Simulation summary

A sheet of Sn2SSe (Amm2) (2 layers) was studied in r2SCAN+rVV10, where its theoretical band gap E_g equals 1.02 eV.
ScGaAl₂N₄ (010) (Cm, No. 8) (6.5 Å thick) was studied in DFT-PBE, where its average distance from each atom to its closest neighbor equals 1.875 angstrom, its slab thickness between the outermost nuclei equals 5.233 angstrom and its shortest interatomic contact equals 1.803 angstrom.
B11 TiCu was studied in DFT-PBE, where its DOS within ~0.2 eV of E_F equals 0.603 states/eV per atom and its mean Fermi speed equals 3.901 10⁵ m/s.
Within DFT-PBEsol, MnFe₂ (0001) (P3̄m1, No. 164) (7.1 Å thick) (remark: doubtful) is found to have a WF of 4.23 eV.
Within PET-OMat-S (machine-learned potential), PdNiGeSi (Pmn2₁, No. 31) is found to have a ΔH_f of -0.39 eV atom⁻¹.
Within DFT-PBE, Ag₂CuSn (100) (Pmn2₁, No. 31) (7.1 Å thick) is found to have an average distance from each atom to its closest neighbor of 2.837 angstrom, a slab thickness between the outermost nuclei of 5.095 angstrom and a shortest interatomic contact of 2.777 angstrom.
MnAsPO₆ (P312, No. 149) was studied in DFT-PBE (remark: doubtful: it includes the strain energy of another functional's geometry), where its mixing enthalpy with respect to P3̄1m MnP₂O₆ and P3̄1m MnAs₂O₆ equals 14.34 meV per atom.
Within HSE06@PBE, an atomically thin sheet of PbSn₂O₃ (Pmmn, No. 59) (layer number N = 1) is found to have a theoretical band gap E_g of 3.48 eV.
Within DFT (r2SCAN), boron-site germanium (Ge_{B}) (next to 4 N) in B₄N₃As (Pmm2, No. 25) (x_Ge = 12.5%) is found to have a DOS within ~0.4 eV of E_F of 0.111 states/eV per atom.
Within DFT (LDA), In₂Al₅ (100) (C2/m, No. 12) (8.9 Å thick) is found to have a WF of 4.28 eV.
Within DFT-PBE, a neutral vacant nitrogen site (Va_{N}) in MgHg₂N₂ (P3̄m1, No. 164) (35-site supercell, all Δμ = 0 relative to the elemental phases) is found to have a ΔE_f of -3.18 eV.
A-type Ce₂O₃ (0001) (17.8 Å thick) was studied in DFT-PBEsol, where its DOS within ~0.2 eV of E_F equals 1.743 states/eV per atom, its electron spin polarization in an energy window around E_F equals 96.66 % and its largest single-site spin moment (m_max) equals 0.913 μ_B.
Within PBE0@PBE, a (100) slab of stishovite (SiO₂) (P4₂/mnm, No. 136) (4.2 Å thick) is found to have a theoretical band gap E_g of 7.27 eV. Measurements on bulk SiO2 (P42/mnm) find an optical gap of 8.75 eV (single crystal, 290 K, optical absorption threshold).
Within DFT-PBE, wurtzite MgTe (101̄0) (P6₃mc, No. 186) (8.0 Å thick) is found to have an average distance from each atom to its closest neighbor of 2.739 angstrom, a slab thickness between the outermost nuclei of 5.860 angstrom and a shortest interatomic contact of 2.694 angstrom.
K₂Na₄MnCl₈ (I4/mmm, No. 139) was studied in DFT-PBEsol, where its B_0 equals 20 GPa.
The (110) surface of HfTiSi4 (F222) (8.4 Å film) was studied in MACE-MPA-0 (machine-learned potential), where its surface energy equals 2.02 J m⁻².
Within MACE-MPA-0 (machine-learned potential), Sc₂O₃ (C2/m, No. 12) is found to have a V/N of 12.4 Å³ per atom. Experimentally, Sc2O3 (Ia-3) has a volume of 11.96 Å³/atom (diffraction).
ordered AgBr₀.₇₅Cl₀.₂₅ (Pm3̄m, No. 221) was studied in SevenNet-0 (machine-learned potential), where its mixing enthalpy with respect to Fm3̄m AgBr and Fm3̄m AgCl equals 0.588 meV per atom.
trigonal LiNbO₃ (112̄0) (5.1 Å thick) was studied in DFT-PBEsol (remark: doubtful: it includes the strain energy of another functional's geometry), where its surface energy equals 1.08 J m⁻².
Within DFT-PBEsol, Ga2Al4As3Sb3 (Pm) is found to have a transverse elastic wave velocity in the polycrystal of 2.753 km/s and a Θ_D (elastic) of 308.4 K.
Within DFT-PBE, ordered Sn₀.₂₅Si₀.₂₅Ge₀.₅ (112̄0) (R3m, No. 160) (hydrogen-terminated film, 8.2 Å thick) is found to have a theoretical band gap E_g of 1.12 eV.
Substitutional antimony (Sb_{Ge}) in diamond-cubic Ge (1-in-32 replacement) was studied in revPBE (remark: doubtful: it includes the strain energy of another functional's geometry), where its ΔE_sub equals 0.73 eV.
Arsenic-site carbon (C_{As}) (site 5 of 6) in InGa₂As₃ (P3m1, No. 156) (1-in-18 replacement) was studied in PBE+D3(BJ) (remark: doubtful: it includes the strain energy of another functional's geometry), where its ΔE_sub equals 2.27 eV.
Nitrogen-site carbon (C_{N}) (4-fold site) in AlBN₂ (Cm, No. 8) (1-in-16 replacement) was studied in rev-vdW-DF2, where its ΔE_sub equals 3.93 eV.